Simulation summary

Calculations on rhombohedral aluminum carbide with HSEsol yield a calculated lowest direct bandgap of 2.897 eV.

Calculations on cuprous oxide (Pn-3m) ((001) in-plane biaxial strain of -0.5%) with PBEsol (remark: without LO-TO splitting) yield a highest Γ-point phonon frequency of 659 cm-1. When unstrained Cu2O (Pn-3m) is measured, the highest zone-centre phonon is 79 meV (Γ4- (Γ15-) mode).

Calculations on NaCl-type barium sulfide with GW (G0W0@PBE) yield a calculated E_gap of 3.51 eV. In experiments on it, the band gap is 4.0 eV.

With WC, we obtain for magnesium diboride (P6/mmm) (at the lattice parameters of YB2) a D(E) averaged from about 0.2 eV below to about 0.2 eV above E_F of 0.265 states/eV per atom and a Fermi velocity averaged over the Fermi surface of 7.819 10⁵ m/s.

Calculations on antiperovskite Ni3InN with PBEsol yield a D(E) averaged from about 0.2 eV below to about 0.2 eV above E_F of 0.363 states/eV per atom, a ħω_p (directional average) of 2.905 eV and a ρ × λ (directional average) of 20.29 10⁻¹⁶ Ω m².

Calculations on gallium-I (shear strain of +5.4% between the [010] and [001] directions) with SevenNet-l3i5 (machine-learned potential) yield a strain-induced change in total energy of 2.023 meV/atom and a shear stress τ of 0.577 GPa.

Calculations on ordered Sc0.5In0.5N (R3m) (ε_[11-20] = +1.5%, uniaxial) with PBEsol on HSE06 bands + SOC yield an isotropically averaged electron mobility μ_e at room temperature of 815.5 cm²/Vs, an electron mobility along the stress direction at room temperature of 945.8 cm²/Vs, an average electron mobility perpendicular to the stress at room temperature of 750.3 cm²/Vs, an isotropically averaged hole mobility (T = 300 K) of 40.20 cm²/Vs, a 300 K mobility of holes in the loading direction of 33.39 cm²/Vs and a mean transverse hole mobility μ_h (⊥ loading axis, T = 300 K) of 43.61 cm²/Vs.

With HSE06@PBE, we obtain for wurtzite cadmium sulfide (P6_3mc) a calculated E_gap of 2.12 eV. Experiment gives it a band gap of 2.42 eV.

Calculations on ordered Zn0.25Cd0.75S (P-43m) with PBE yield a formation energy referenced to the F-43m phases of ZnS and CdS of 10.12 meV/atom.

With PBEsol, we obtain for rutile magnesium fluoride (P4_2/mnm) (ε_[001] = -1%, uniaxial) (remark: without LO-TO splitting) a highest Γ-point phonon frequency of 506 cm-1. Experiment gives unstrained MgF2 (rutile, P42/mnm) a highest zone-centre phonon of 511.2 cm⁻¹ (single crystal, 300 K, Raman spectroscopy).

With PET-OMat-S (machine-learned potential), we obtain for the tungsten molybdenum silicide WMoSi (F-43m) (at the lattice parameters of WRuSi) (remark: without LO-TO splitting) a highest Γ-point phonon frequency of 291 cm-1.

With PBEsol, we obtain for the Y-Tl-Ag compound Y2TlAg (Fm-3m) a D(E) averaged from about 0.4 eV below to about 0.4 eV above E_F of 0.835 states/eV per atom, a G_VRH of 29.08 GPa, a Young's modulus (Voigt–Reuss–Hill average) of 76.65 GPa, a maximum zone-centre phonon frequency ω_max of the modelled cell of 143.2 cm-1, a formation energy referenced to the Pm-3m phases of YTl and YAg of -13.96 meV/atom and a VRH Poisson's ratio of 0.318.

With rVV10, we obtain for the tungsten vanadium nitride WVN2 (P-6m2) a D(E) averaged from about 0.2 eV below to about 0.2 eV above E_F of 0.527 states/eV per atom and a Fermi velocity averaged over the Fermi surface of 4.104 10⁵ m/s.

Calculations on Mo (Im-3m) (at 2.5 GPa) with PET-OMAD-S (machine-learned potential) yield a polycrystalline longitudinal sound velocity of 6.136 km s⁻¹, a polycrystalline transverse sound velocity of 3.008 km s⁻¹ and a θ_D^el of 406.1 K. In the lab, Mo (Im-3m) at ambient pressure shows a longitudinal speed of sound of 6475 m/s (293 K), a transverse speed of sound of 3.4 km/s (293 K) and a Debye temperature of 450 K (calorimetric, low-temperature limit).

With PBEsol, we obtain for thallium bismuth sulfide (R-3m) (pressurized to 6 GPa) a stiffness matrix element C44 of 54.95 GPa, a VRH Poisson's ratio of 0.320, a polycrystalline longitudinal sound velocity of 3.661 km s⁻¹, a polycrystalline transverse sound velocity of 1.884 km s⁻¹ and a θ_D^el of 218.9 K.

Calculations on Ca2SeO (P4/mmm) with WC (remark: doubtful: it includes the strain energy of another functional's geometry) yield a formation energy referenced to the Fm-3m phases of CaO and CaSe of 416.4 meV/atom.